Highest zone-center phonon (calculated without LO-TO splitting): theory against experiment

### LiOH (P4/nmm)
| source | value | notes |
|---|---|---|
| r²SCAN+rVV10 | 3835 cm⁻¹ | calculated |
| PBEsol+D3(BJ)-ATM | 3732 cm⁻¹ | calculated |
| DFT-LDA | 3797 cm⁻¹ | calculated |
| expt. | 3678 cm⁻¹ | powder, infrared absorption |

### α-KHF2
| source | value | notes |
|---|---|---|
| HSE06 hybrid DFT | 1383 cm⁻¹ | calculated |
| r2SCAN meta-GGA | 1368 cm⁻¹ | calculated |
| DFT (PBEsol) | 1786 cm⁻¹ | calculated |
| expt. | 1450 cm⁻¹ | infrared absorption between 90 and 293 K |

### rhodochrosite (MnCO3)
| source | value | notes |
|---|---|---|
| r²SCAN+U | 1425 cm⁻¹ | calculated |
| DFT (PBE) | 1366 cm⁻¹ | calculated |
| DFT (PBEsol) | 1411 cm⁻¹ | calculated |
| expt. | 1414 cm⁻¹ | single crystal, Raman |
| expt. | 1419 cm⁻¹ | rhodochrosite (calcite type), 300 K, Raman spectroscopy |

### LaAlGe (I41md)
| source | value | notes |
|---|---|---|
| PET-OMat-S (machine-learned potential) | 343.5 cm⁻¹ | calculated |
| r2SCAN meta-GGA | 353 cm⁻¹ | calculated |
| DFT (PBEsol) | 358.3 cm⁻¹ | calculated |
| expt. | 353 cm⁻¹ | body-centred tetragonal, single crystal, 300 K, polarised Raman |

### KBrF6 (R-3)
| source | value | notes |
|---|---|---|
| DFT (PBEsol) | 556.3 cm⁻¹ | calculated |
| r²SCAN+D4 | 564.2 cm⁻¹ | calculated |
| r2SCAN meta-GGA | 562 cm⁻¹ | calculated |
| expt. | 566 cm⁻¹ | powder, Raman spectroscopy at room temperature |

### β-Na2S2 (P63/mmc)
| source | value | notes |
|---|---|---|
| DFT (PBEsol) | 442.2 cm⁻¹ | calculated |
| r2SCAN meta-GGA | 450 cm⁻¹ | calculated |
| DFT (PBE) | 432.6 cm⁻¹ | calculated |
| expt. | 450 cm⁻¹ | powder, Raman |

### α-NaAlH4
| source | value | notes |
|---|---|---|
| DFT (PBEsol) | 1749 cm⁻¹ | calculated |
| HSE06 hybrid DFT | 1810 cm⁻¹ | calculated |
| r2SCAN meta-GGA | 1814 cm⁻¹ | calculated |
| expt. | 1762 cm⁻¹ | Raman |

### orthorhombic BaCO3 (Pnma)
| source | value | notes |
|---|---|---|
| HSE06 hybrid DFT | 1567 cm⁻¹ | calculated |
| DFT (PBEsol) | 1506 cm⁻¹ | calculated |
| r2SCAN meta-GGA | 1521 cm⁻¹ | calculated |
| expt. | 1520 cm⁻¹ | unpolarised Raman |

### LuB12 (Fm-3m)
| source | value | notes |
|---|---|---|
| PET-OMat-S (machine-learned potential) | 1047 cm⁻¹ | calculated |
| expt. | 1060 cm⁻¹ | single crystal, Raman scattering |

### BaZrGe3O9 (P-6c2)
| source | value | notes |
|---|---|---|
| r2SCAN meta-GGA | 922 cm⁻¹ | calculated |
| expt. | 908 cm⁻¹ | powder, Raman |

### antifluorite Mg2Sn
| source | value | notes |
|---|---|---|
| DFT-LDA | 221.2 cm⁻¹ | calculated |
| PBE+D3(BJ) | 219 cm⁻¹ | calculated |
| DFT (PBEsol) | 216.7 cm⁻¹ | calculated |
| expt. | 221 cm⁻¹ | antifluorite, ceramic, 300 K, Raman spectroscopy |

### Nb2O5 (P2/m)
| source | value | notes |
|---|---|---|
| DFT (PBEsol) | 806.6 cm⁻¹ | calculated |
| expt. | 995 cm⁻¹ | H, 298 K |

### CrGeTe3 (R-3)
| source | value | notes |
|---|---|---|
| r²SCAN+rVV10 | 294 cm⁻¹ | calculated |
| rVV10 | 266.5 cm⁻¹ | calculated |
| expt. | 297.6 cm⁻¹ | rhombohedral van der Waals layered, single crystal, 12 K, Raman scattering |
| expt. | 297.4 cm⁻¹ | layered rhombohedral R-3, single crystal, 8 K, polarized Raman |
| expt. | 297.7 cm⁻¹ | single crystal, high-resolution Raman |
| expt. | 293.8 cm⁻¹ | layered van der Waals crystal, single crystal, 270 K, polarized micro-Raman |

### Co3O4 (Fd-3m)
| source | value | notes |
|---|---|---|
| r2SCAN meta-GGA | 687 cm⁻¹ | calculated |
| DFT-LDA | 658 cm⁻¹ | calculated |
| HSE06 hybrid DFT | 740 cm⁻¹ | calculated |
| expt. | 688 cm⁻¹ | cubic spinel, powder, Raman spectroscopy |
| expt. | 690 cm⁻¹ | roughly, at room temperature, by Raman scattering, on a polycrystal |
| expt. | 691 cm⁻¹ | spinel, 312 K, A1g, Raman-active modes only |
| expt. | 689.6 cm⁻¹ | polycrystal, 295 K, Raman |

### szomolnokite (FeSO4·H2O) (C2/c)
| source | value | notes |
|---|---|---|
| r²SCAN+U | 3429 cm⁻¹ | calculated |
| expt. | 3368 cm⁻¹ | powder, 295 K, Raman |
| expt. | 3391 cm⁻¹ | powder, 295 K, FTIR transmission in KBr |

### ZrS3 (P21/m)
| source | value | notes |
|---|---|---|
| DFT-LDA | 507.1 cm⁻¹ | calculated |
| HSE06 hybrid DFT | 558 cm⁻¹ | calculated |
| DFT (PBEsol) | 514 cm⁻¹ | calculated |
| expt. | 530 cm⁻¹ | 298 K, Ag mode, Raman |
| expt. | 529 cm⁻¹ | 298 K, Ag mode, Raman |
| expt. | 525 cm⁻¹ | Raman |
| expt. | 527 cm⁻¹ | 298 K, Ag mode, Raman |